Computed values

Sr$_2$NiTeO$_6$ (space group I4/m)
functional: LDA+U
remark: not the ground state
largest spin moment on one atom: 1.786 μB

Ba$_2$LaTaO$_6$ (space group R-3), -1.5% equibiaxial strain in (11-20), other strain components zero
functional: HSE06
remark: doubtful: the cells may differ in a second way, such as a distortion that only some of them made, so their differences needn't come from the stated change
shortest distance from Ba to its first shell of neighbours: 2.646 Å
longest distance from Ba to its first shell of neighbours: 2.726 Å

HfMoCN (space group R3m)
functional: LDA
theoretical band gap: 0.00 eV

RuCo$_3$Si$_8$ (space group Cmmm), at p = 4 GPa
functional: r2SCAN
volume: 12.8 Å³/atom

YZn$_2$Al (space group P6$_3$/mmc), constrained to the YPd$_2$Al lattice
functional: r2SCAN
density of states within about 0.2 eV of the Fermi level: 0.202 states/eV per atom
shear modulus (Hill average): 48.35 GPa
Young's modulus (Hill average): 120.8 GPa
elastic constant C11: 152.2 GPa
elastic constant C12: 61.43 GPa
elastic constant C13: 52.64 GPa

Si$_5$C (space group P2/m), (001) in-plane biaxial strain of -1.5%
functional: r2SCAN
lattice constant a: 6.176 Å
lattice constant b: 3.518 Å
lattice constant c: 8.888 Å
density: 2.622 g/cm³
mean distance to the nearest neighbour: 2.074 Å
shortest distance from C to its first shell of neighbours: 1.631 Å

Si$_5$Se$_6$ (space group C2/m)
functional: r2SCAN
volume: 20.9 Å³/atom

phosphorus (P) (space group R-3m), +2.4% strain applied along the [0001] axis
functional: PBE0
theoretical band gap: 4.45 eV
experiment: unstrained P (orthorhombic black phosphorus (A17), Cmce): band gap 0.35 eV

NdHgPO (space group R-3m)
functional: MACE-MPA-0 (machine-learned potential)
lowest optical phonon at the zone centre (negative if imaginary): 33.29 cm⁻¹

IrSb$_2$ (space group Fm-3m)
functional: PET-MAD-S 1.6 (machine-learned potential)
remark: without LO-TO splitting
highest zone-center phonon frequency: 156 cm-1

cubic perovskite strontium ferrate(IV) (space group Pm-3m), (001) in-plane biaxial strain of -1%
functional: PBEsol
volume: 10.8 Å³/atom

YAgSn (space group P6$_3$mc), (0001) in-plane biaxial strain of +3.6%
functional: r2SCAN
volume: 25.0 Å³/atom

PdPt3Ga8 (space group Pm-3m)
functional: SevenNet-l3i5 (machine-learned potential)
formation energy: -0.55 eV/atom

K2CdSiS4 (space group I-42m)
functional: r2SCAN
remark: doubtful: the cell is unstable against strain in DFT
elastic constant C11: 41.29 GPa
elastic constant C12: 35.37 GPa
elastic constant C13: 24.97 GPa
elastic constant C33: 77.74 GPa
elastic constant C44: -23.96 GPa

cubic perovskite silver tantalate
functional: PBEsol
volume: 12.4 Å³/atom
experiment: AgTaO3 (R3c): volume 12.10 Å³/atom (diffraction)

tetragonal SmAg2Ge2 (space group I4/mmm, No. 139)
functional: PET-OMat-S (machine-learned potential)
volume: 20.4 Å³/atom